Simulation summary

Task: estimate the DFT-PBEsol result for cubic Ba2BiTaO6 (Fm-3m).
Answer: bulk modulus B 139 GPa

Q: What does WC give for an atomically thin sheet of Zn2NBr?
A: The computed direct gap Eg,dir is 0.596 eV.

Q: What does DFT (LDA) give for LaAgO2 (R-3m) (ε_[0001] = +1%, uniaxial) (remark: without LO-TO splitting)?
A: The maximum zone-center phonon frequency (no LO-TO splitting) is 596 cm⁻¹.

Task: estimate the rev-vdW-DF2 result for ScB2N3 (P-3m1) (at the lattice parameters of AlB2N3) (remark: doubtful).
Answer: density of states within about 0.4 eV of the Fermi energy 0.316 states/eV per atom

Task: estimate the DFT-PBE result for HfSi3C2Ge2 (P3m1) (remark: doubtful: it includes the strain energy of another functional's geometry).
Answer: formation energy 0.2 eV/atom

Task: estimate the DFT-PBEsol result for ordered Sn0.5Ge0.5 (Fmmm) ((001) plane strained biaxially by +4.5%).
Answer: density of states within about 0.2 eV of the Fermi energy 0.513 states/eV per atom, Fermi-surface average of vF 8.664 10⁵ m/s, elastic strain energy 23.58 meV per atom and average in-plane normal stress (+ tensile, − compressive) 2.515 GPa

Measurements on unstrained ZnO (wurtzite, P63mc) find a band gap of 3.37 eV (bulk).
Q: What does PBE0@PBE give for rock-salt ZnO (Fm-3m) ((111) plane strained biaxially by -2%)?
A: The computed direct gap Eg,dir is 4.173 eV.

Task: estimate the TPSS result for Ti2Sn (P63/mmc) ((0001) plane strained biaxially by +0.5%).
Answer: computed E_gap 0.0 eV

As measured, Si (Fd-3m) has a volume of 20.02 Å³/atom (298 K, diffraction).
Q: What does PET-OMat-S (machine-learned potential) give for Si (I-43m)?
A: The atomic volume is 22 Å3/atom.

Task: estimate the DFT-PBEsol result for La2TiRuO6 (P4/mmm).
Answer: formation energy -2.8 eV/atom

Q: What does PBE+D3(BJ) give for ordered W0.5Mo0.5SSe (P3m1) (ε_[11-20] = +2%, uniaxial)?
A: The elastic strain energy is 4.434 meV per atom and the applied uniaxial stress (σ > 0 for tension) is 3.819 GPa.

Task: estimate the HSE03 result for Mg3Al2SnO8 (Cm).
Answer: computed direct gap Eg,dir 4.491 eV

Experiment gives NaBiO3 (R-3) at ambient pressure a volume of 14.30 Å³/atom (diffraction).
Q: What does DFT-PBE give for ilmenite NaBiO3 (under an applied pressure of 6 GPa)?
A: The atomic volume is 14 Å3/atom.

Q: What does PET-OMat-S (machine-learned potential) give for WGeSi (I4mm) (under an applied pressure of 6 GPa)?
A: The lowest zone-center optical phonon frequency (negative if imaginary) is 186.3 cm⁻¹.

Q: What does DFT-PBE give for CrWN2 (P63/mmc) (remark: doubtful)?
A: The formation energy is -0.4 eV/atom.

Task: estimate the hybrid DFT (HSE06) result for InGa2AlO6 (Cm).
Answer: computed E_gap 4.0 eV